| Crystal | Space group | System | Theory | Remark | Result | expt. |
|---|---|---|---|---|---|---|
| (10-11)-oriented hexagonal Ge6Mn6Y surface | P6/mmm, no. 191 | 11.6 Å film | r²SCAN | - | density of states within about 0.2 eV of the Fermi level 0.561 states/eV per atom; spin polarisation near the Fermi level -7.95 %; largest spin moment on one atom 3.969 μB | - |
| K2Zn3O4 | C2/c | N substituting for O (site 1 of 2), 1 in 16 | DFT-LDA | doubtful: it includes the strain energy of another functional's geometry | substitution energy 4.55 eV | - |
| trigonal HgMg2Se2Te | P3m1, no. 156 | - | HSE | - | hole mass (harmonic mean over directions) 0.264 m_e | - |
| Al2AsSb | Pmm2 | - | DFT-LDA | - | calculated widest gap near the Fermi level 0.544 eV; calculated gap between filled and empty levels 0.544 eV | - |
| tetragonal Mg2Pt3Zr | P4/mmm, no. 123 | substitutional Sc impurity at the Zr site, 1 in 4 | r²SCAN | - | substitution energy -0.50 eV | - |
| trigonal Al3Pt2 | P-3m1, no. 164 | - | r²SCAN | - | lattice constant a 4.211 Å; lattice constant c 5.191 Å; density 9.814 g/cm³; mean distance to the nearest neighbour 2.512 Å; mean distance from Pt to its 11 nearest neighbours 2.703 Å | a = 4.207, c = 5.173 Å (Ni2Al3 type, powder XRD with LaB6 standard); Al3Pt2 (phase not stated): density = 9.862 g/cm³ (phase stable below 1794 K, X-ray) |
| Ni6V6O19Cl2 | P1 | close pair | r²SCAN | doubtful | net spin moment of the cell 10 μB; largest spin moment on one atom 1.668 μB | - |
| BaCaZnTe3 | Cmcm | neutral Ba-on-Ca antisite, 36-atom cell, from the pure elements | r²SCAN | - | defect formation energy 0.10 eV | - |